Within r2SCAN meta-GGA, tetragonal La5Ru4As4O6 (I4/mmm) is found to have a K0 of 82 GPa. Cu5(AsO4)3 (C2/c) was studied in r2SCAN+U, where its K0 equals 96 GPa. Within r2SCAN meta-GGA, Fe4GaAl3 (Pmmm) is found to have a K0 of 141 GPa. Within r2SCAN meta-GGA, triclinic Zr12O23 (P1) is found to have a K0 of 155 GPa. Within r2SCAN+U, monoclinic sodium nickel dioxide is found to have a K0 of 126 GPa. Measurements on it find a bulk modulus of 119.6 GPa (monoclinic Jahn-Teller distorted layered, 290 K, high-pressure neutron powder diffraction). Within r2SCAN meta-GGA, KY2CuO4 (P-3m1) is found to have a K0 of 100 GPa. orthorhombic MgSb2Se2S2 (Pnma) was studied in r2SCAN meta-GGA, where its K0 equals 24 GPa. Within r2SCAN+U, Ni11O12 (P3112) is found to have a K0 of 188 GPa. triclinic Cs2AgTaTe4 (P-1) was studied in r2SCAN+rVV10, where its K0 equals 17 GPa. Within GGA-PBEsol, V2NH (P-3m1) is found to have a K0 of 258 GPa. YMgAlB6 (Pmma) was studied in r2SCAN meta-GGA, where its K0 equals 177 GPa. Within r2SCAN meta-GGA, Pd6Te5Se (P-62m) is found to have a K0 of 107 GPa. orthorhombic tin(II) selenide (Pnma) was studied in r2SCAN meta-GGA, where its K0 equals 24 GPa. When it is measured, the bulk modulus is 31 GPa (isothermal). WAl4 (Cm) was studied in r2SCAN meta-GGA, where its K0 equals 126 GPa. Within r2SCAN+rVV10, monoclinic InAsS (P21/m) is found to have a K0 of 60 GPa. tetragonal PdAu2Be3 (P4mm) was studied in r2SCAN meta-GGA, where its K0 equals 154 GPa.